Simulation summary

Compound; Space group; System; experiment; Method; Result
scandium indium gallium nitride Sc2In3GaN6; Cm; -; -; PET-OMat-S (machine-learned potential); "isotropic shear modulus μ (Hill approximation) 90.51 GPa; modulus of elasticity (Hill average) 227.9 GPa"
InGaAsSb; Pmm2; -; -; DFT (PBEsol); average volume per atom 28.4 Å^3/atom
scandium indium aluminum nitride Sc3InAlN5; Cm; +3.6% equibiaxial strain in (100); -; DFT (PBE); average volume per atom 11.9 Å^3/atom
gallium phosphate; C2221; +0.8% axial strain in the [010] direction; unstrained GaPO4 (P3121): band gap 7.1 eV; B3LYP; calculated E_g 6.74 eV
GeSc2Se4; -; sheet, -0.75% biaxial strain in its plane; -; HSE06 hybrid DFT; calculated smallest direct gap 1.311 eV
lutetium scandium titanium oxide LuScTi2O7; C2/m; -; -; DFT (PBEsol); average volume per atom 13.5 Å^3/atom
SeS2; C2; +2% biaxial strain in the (010) plane, other dimensions held; -; PBE0; calculated E_g 2.65 eV
In2Sn5; C2/m; -; -; DFT (PBE); "lattice constant a 4.832 Å; b 4.351 Å; c-axis length 18.75 Å; crystallographic density D_x 6.947 g/cm3; average nearest-neighbor distance 3.240 Å; lattice angle β of the conventional cell 93.69 °"
lanthanum copper oxide LaCuO3; Pm-3m; initial space group P4/mmm; -; DFT (PBEsol); "electronic DOS in a window of about ±0.2 eV centered on the Fermi energy 0.226 states/eV per atom; relative energy E_rel (reference: R-3c structure) 22.07 meV atom⁻¹"
titanium tin telluride TiSnTe4; P2/m; +2% axial strain in the [010] direction; -; PBE+D3(BJ); calculated E_g 0.00 eV
Ge2BiIn3Te8; Pm; -; -; r2SCAN meta-GGA; average volume per atom 31.0 Å^3/atom
Ta2VCN2; Amm2; -; -; PET-MAD-S 1.6 (machine-learned potential); formation energy -0.98 eV/atom
magnesium copper oxide MgCuO2; R-3m; -; -; DFT (PBE); "electronic DOS in a window of about ±0.2 eV centered on the Fermi energy 0.795 states/eV per atom; ⟨v_F⟩ 1.337 10⁵ m/s; spin polarization P close to the Fermi level -99.85 %; maximum local spin moment 0.595 Bohr magnetons; relative energy E_rel (reference: Pm structure) -15.24 meV atom⁻¹"
magnesium zinc oxide MgZnO2; P3m1; +2% biaxial strain parallel to (0001), zero out-of-plane strain; -; DFT-LDA; "m_h* (harmonic average over directions) 0.908 m₀; strain-induced change in total energy 8.953 meV atom⁻¹; average in-plane stress (tensile positive) 6.329 GPa"
cubic sodium thioantimonate; -; -; -; DFT (PBEsol); m_h* (harmonic average over directions) 0.933 m₀
cesium gallium telluride CsGaTe2; C2/c; -1% equibiaxial strain in (010); -; HSE06@PBE; calculated E_g 2.21 eV